[PET-MAD-S 1.6 (machine-learned potential)] NbVC [I-42d]: cell volume per atom = 12.7 Å³/atom
[PET-OMat-S (machine-learned potential)] Pd₃Ga₂ [I4/mmm, No. 139]: cell volume per atom = 15.1 Å³/atom
[HSE06] Pb₆SnSe₇ [I4/mmm, No. 139]: cell volume per atom = 29.1 Å³/atom
[r2SCAN] BTaO4 [I41/amd]: cell volume per atom = 8.8 Å³/atom [measured: volume = 8.82 Å³/atom (diffraction)]
[PBEsol] LaCuOS [P4/nmm, No. 129], pressure: 5 GPa: cell volume per atom = 15.5 Å³/atom [measured: LaCuOS (P4/nmm) at ambient pressure: volume = 17.00 Å³/atom (diffraction)]
[r2SCAN] In₃Al₂P₄Sb [R3m, No. 160]: cell volume per atom = 25.2 Å³/atom
[modified Tersoff (force field)] Si [P2₁/m, No. 11], pressure: 2 GPa: cell volume per atom = 20.2 Å³/atom [measured: Si (Fd-3m) at ambient pressure: volume = 20.02 Å³/atom (diffraction)]
[HSE06] Ba2Sn3O8 [C2/m]: cell volume per atom = 16.1 Å³/atom
[r2SCAN] CsLaS2O8 [P-3m1]: cell volume per atom = 20.0 Å³/atom [measured: CsLaS2O8 (P21/c): volume = 15.53 Å³/atom (diffraction)]
[r2SCAN+D4] InGa4P3As2 [Imm2]: cell volume per atom = 22.0 Å³/atom
[rSCAN] BeLi2Br4 [I-42m]: cell volume per atom = 26.2 Å³/atom
[PBEsol] theta-Al₂O₃, -1% [010] uniaxial strain: cell volume per atom = 9.4 Å³/atom [measured: unstrained Al2O3 (C2/m): volume = 9.37 Å³/atom (diffraction)]
[r2SCAN] YSc₂In₃S₆ [C2/m, No. 12]: cell volume per atom = 23.7 Å³/atom
[LDA] Cu₂InAlSe₃S [P1, No. 1]: cell volume per atom = 21.3 Å³/atom
[HSEsol] Ti₂FeIr₂NiAl₂ [P4̄m2, No. 115]: cell volume per atom = 13.0 Å³/atom
[GFN1-xTB (tight binding)] TiIn3N4 [Pm]: cell volume per atom = 14.8 Å³/atom
[LDA] Na₂AlI₃ [Immm, No. 71]: cell volume per atom = 32.1 Å³/atom
[HSE06] W₃Hg [Pm3̄n, No. 223]: cell volume per atom = 16.4 Å³/atom
[LDA] Zn₄IrCu [I4/mmm, No. 139]: cell volume per atom = 15.5 Å³/atom
[r2SCAN+D4] ordered InSe₀.₇₅S₀.₂₅ [Cm, No. 8]: cell volume per atom = 29.0 Å³/atom
[PBEsol] KHCl₂ [C2/c, No. 15]: cell volume per atom = 26.4 Å³/atom
[optB88-vdW] ScHfRhZn [P4mm, No. 99]: cell volume per atom = 17.7 Å³/atom
[MACE-MPA-0 (machine-learned potential)] TiSiC₂ [P4̄m2, No. 115], +2% [001] uniaxial strain: cell volume per atom = 11.9 Å³/atom
[HSE06] Ba₂SrMn₂O₈ [R3̄m, No. 166]: cell volume per atom = 15.1 Å³/atom